Simulation summary

Formula, Space group, System, Functional, Result, measured
C3Si2Ti, "Pmm2, No. 25", -, r2SCAN meta-GGA, theoretical direct band gap 1.716 eV, -
bismuth oxysulfide, "Pnnm, No. 58", uniaxial [001] strain of -0.5%, HSE06 hybrid DFT, theoretical direct band gap 2.115 eV, -
Sn2Te5, C2/m, -, evGW0@r2SCAN, theoretical direct band gap 0.994 eV, -
α-CF4, C2/c, at 2 GPa, rVV10, theoretical direct band gap 9.397 eV, -
In3GaAlP5, Cm, at 4 GPa, r2SCAN meta-GGA, theoretical direct band gap 1.919 eV, -
tetragonal silicon disulfide, -, "(001) biaxial strain, ε = +1.6%", GW (G0W0@r2SCAN), theoretical direct band gap 4.943 eV, -
TiSi2-type Al2Ru, -, "+1% (100) biaxial strain, out-of-plane dimension fixed", HSE06 hybrid DFT, theoretical direct band gap 1.694 eV; elastic strain energy 3.906 meV atom⁻¹; mean in-plane stress σ_∥ (positive = tensile) 4.484 GPa, -
AgVO3, Cm, -, B3PW91, theoretical direct band gap 3.841 eV, -
tetragonal thallium indium ditelluride, -, -, TASK, theoretical direct band gap 1.790 eV, -
Al2As2GaSb, "Imm2, No. 44", "+3.6% (010) biaxial strain, out-of-plane dimension fixed", ωB97X, theoretical direct band gap 5.254 eV, -
CuHg2AlSe4, I-4, -, GW (G0W0@HSE06), theoretical direct band gap 0.652 eV, -
AsGa3InPSb2, "Pmm2, No. 25", "-3% uniaxial deformation along [001], cell otherwise fixed", r2SCAN+D3(BJ)-ATM, theoretical direct band gap 0.365 eV, -
PbS2, Pa-3, -, HSE06 hybrid DFT, theoretical direct band gap 1.868 eV, -
Cd2MgO3, "P3m1, No. 156", -, HSE06 hybrid DFT, theoretical direct band gap 1.435 eV, -
Ge5SrTe6, "C2/m, No. 12", -, HISS+SOC, theoretical direct band gap 1.203 eV, -
chalcopyrite cadmium silicon arsenide, -, -, HISS, theoretical direct band gap 1.970 eV, "band gap 1.55 eV (chalcopyrite, 298 K, direct)"
CdPb2S2Se, "Cm, No. 8", "(001) biaxial strain, ε = +3%", HSE06 hybrid DFT, theoretical direct band gap 1.604 eV, -
PdPtS8Sn2, "P-1, No. 2", "(100) biaxial strain, ε = +1.2%", rVV10, theoretical direct band gap 0.909 eV, -
K2AcLaSe4, P2/m, -, DFT (PBEsol), theoretical direct band gap 2.271 eV, -
F6HgMgNa2, "R3, No. 146", "+1% uniaxial deformation along [1-100], cell otherwise fixed", AK13, theoretical direct band gap 4.391 eV, -
Al2InN3, "P-3m1, No. 164", uniaxial [1-100] strain of +2%, B3LYP, theoretical direct band gap 4.459 eV, -
Cu2S3Si, "Cmc2_1, No. 36", -, vdW-DF, theoretical direct band gap 1.361 eV, Cu2S3Si (Cc): band gap 2.56 eV (powder)
Br2CdClNa, "P2_1/m, No. 11", -, HSE06 hybrid DFT, theoretical direct band gap 4.450 eV, -
AlInSe3, "C2/m, No. 12", under 1.5 GPa pressure, HSE06+D3(BJ), theoretical direct band gap 1.555 eV, -